Calculations on Sb16Te3 [R-3m, #166] (+2% (0001) biaxial strain) with PBE+D3(BJ) yield a lattice parameter a of 4.404 Å, a c of 104.3 Å, a mass density of 6.627 g/cm^3, a mean nearest-neighbour (NN) spacing of 2.984 Å, a min. Te–1NN distance of 3.036 Å and a longest Te bond length in the first coordination shell of 3.165 Å. Measurements on unstrained Sb16Te3 (R-3m) find a = 4.282, c = 108.702 Å (powder, 90 K, diffraction).
With DFT-PBE, we obtain for Ge2N2O [Cmc2_1, #36] a lattice parameter a of 9.462 Å, a b of 5.852 Å, a c of 5.194 Å, a mass density of 4.372 g/cm^3, a mean nearest-neighbour (NN) spacing of 1.817 Å and a min. O–1NN distance of 1.794 Å. In experiments on it, a = 9.312, b = 5.755, c = 5.105 Å (diffraction, on the paper's own axes).
With rev-vdW-DF2, we obtain for the platinum palladium selenide PtPdSe4 [P2_1/c, #14] a lattice parameter a of 5.923 Å, a c of 5.789 Å, a mass density of 7.683 g/cm^3, a mean nearest-neighbour (NN) spacing of 2.448 Å, a lattice angle β of the conventional cell of 90.09 deg and a min. Se–1NN distance of 2.439 Å.
With DFT-PBEsol, we obtain for RbPb2AsBr2 [P-6m2] a lattice parameter a of 4.284 Å, a c of 12.26 Å, a mass density of 6.261 g/cm^3 and a mean nearest-neighbour (NN) spacing of 3.160 Å.
With DFT (r2SCAN), we obtain for the gold germanide Au3Ge [Fm-3m, #225] (P = 5 GPa) a lattice parameter a of 6.509 Å, a mass density of 15.98 g/cm^3, a mean nearest-neighbour (NN) spacing of 2.819 Å, a min. Ge–1NN distance of 2.819 Å, a longest Ge bond length in the first coordination shell of 2.819 Å and a ΔV/V_0 of -3.510 %.
With PBE+D3(BJ), we obtain for ScVSe2Te2 [P-6m2] (-1% biaxial strain in the (0001) plane) a lattice parameter a of 3.391 Å, a c of 13.67 Å, a mass density of 6.211 g/cm^3, a mean nearest-neighbour (NN) spacing of 2.703 Å, a min. Sc–1NN distance of 2.901 Å and a longest Sc bond length in the first coordination shell of 2.901 Å.
With DFT (r2SCAN), we obtain for hexagonal WO3 [P6/mmm] (remark: doubtful) a lattice parameter a of 7.404 Å and a shortest interatomic distance involving W of 1.904 Å. When it is measured, a = 7.298, c = 3.899 Å (diffraction).
Calculations on SnSi3Ge4 [Amm2, #38] with DFT-PBE yield a lattice parameter a of 4.061 Å, a b of 8.139 Å, a c of 11.51 Å, a mass density of 4.308 g/cm^3, a mean nearest-neighbour (NN) spacing of 2.451 Å and a min. Ge–1NN distance of 2.401 Å.